First-principles data

anisotropic Eliashberg theory in r2SCAN run on CuNi6Zr2 (C2/m) finished: T_c (anisotropic Eliashberg, r2SCAN, any SOC correction included) = 0.0 K
HSE run on In4Y4O11 (P1) finished: computed energy gap = 2.40 eV
Boltzmann equation in r2SCAN run on tellurium pentoxide (Te2O5) (P2_1) finished: relative coherence contribution to the lattice thermal conductivity at 300 K (BTE, r2SCAN) = 3.22 %, κ_L,max/κ_L,min at 300 K (r2SCAN, BTE) = 3.08, minimum over directions of the lattice thermal conductivity κ_l at 300 K from r2SCAN Boltzmann transport = 2.94 W/m-K, mean phonon Γ/ω at 300 K (r2SCAN BTE) = 1.55 %, average lattice thermal conductivity at 300 K from the Boltzmann transport equation with r2SCAN = 6.33 W/m-K
r²SCAN run on Cu2GeSeS2(1 0 1) surface (Imm2) finished: surface formation energy = 0.40 J/m2
HSE run on monoclinic yttrium sesquioxide finished: computed direct band gap = 5.82 eV; vs measured: Y2O3 (Ia-3): band gap 5.6 eV (approximate value)
HSE run on cubic hafnium(IV) oxide (Fm-3m) finished: computed energy gap = 5.41 eV; vs measured: HfO2 (P21/c): band gap 5.9 eV
Boltzmann equation in r2SCAN+U run on BaMn2O9P2 (C2) (remark: without scattering by spins) finished: lattice thermal conductivity anisotropy κ_max/κ_min at 300 K (r2SCAN+U, BTE) = 3.65, smallest principal value of the lattice thermal conductivity tensor at 300 K from the Boltzmann transport equation with r²SCAN+U = 1.14 W/m-K, average κ_lat (r2SCAN+U, 300 K) = 2.67 W/m-K
r²SCAN run on monocalcium gallate (CaGa2O4) (P2_1/m) finished: phononic thermal conductivity κ_ph parallel to the crystallographic a axis at 300 K from the BTE at the r2SCAN level = 12.07 W/m-K, κ_lat,b (300 K, BTE, r2SCAN) = 8.18 W/m-K, κ_L,c(300 K) from DFT (r2SCAN) + phonon BTE = 7.39 W/m-K, thermal-conductivity-weighted median phonon mean free path at 300 K from r2SCAN BTE calculations = 44.8 nm, isotope-pure κ_ph at T = 300 K, averaged over directions (BTE, r2SCAN) = 9.20 W/m-K, four-phonon contribution to the total scattering rate of heat-carrying phonons at 300 K (BTE, r2SCAN) = 4.5 %
r²SCAN run on Hf3CS3 (P2_1/m) finished: volume = 17.6 Å³/atom
r²SCAN run on SnY4N3 (P6_3/mmc) finished: net magnetic moment μ = 0.00 μB/atom
r²SCAN run on pyrochlore gadolinium ruthenate finished: K_0 = 206 GPa
r²SCAN run on dihafnium sulfide (Hf2S) (P-3m1) finished: computed energy gap = 0.00 eV
r²SCAN run on alpha-quartz beryllium difluoride(10-11) surface finished: surface formation energy = 0.82 J/m2
r2SCAN+U run on MnSb4O12 (P1) finished: formation enthalpy = -1.53 eV atom⁻¹
r²SCAN run on In3MgBa (I-4m2) finished: calculated density = 5.70 g/cm³, energy above the convex hull of competing phases = -16 meV atom⁻¹, E_coh per atom = 2.69 eV atom⁻¹, electronic DOS g(E_F) = 0.32 per eV per atom
Boltzmann equation in the hybrid HSE06 run on CoNbO4 (C2/m), temperature: 300 finished: average κ_L at 300 K (HSE06, BTE) = 28.12 W/m-K, lattice thermal conductivity along the least conductive direction at 300 K (BTE, HSE06) = 23.67 W/m-K, ratio of largest to smallest principal lattice thermal conductivity at 300 K from the phonon Boltzmann equation at the HSE06 level = 1.47, avg. phonon linewidth/frequency (300 K, BTE, HSE06) = 0.77 %, κ_C/(κ_P + κ_C) at 300 K (phonon BTE, HSE06) = 1.04 %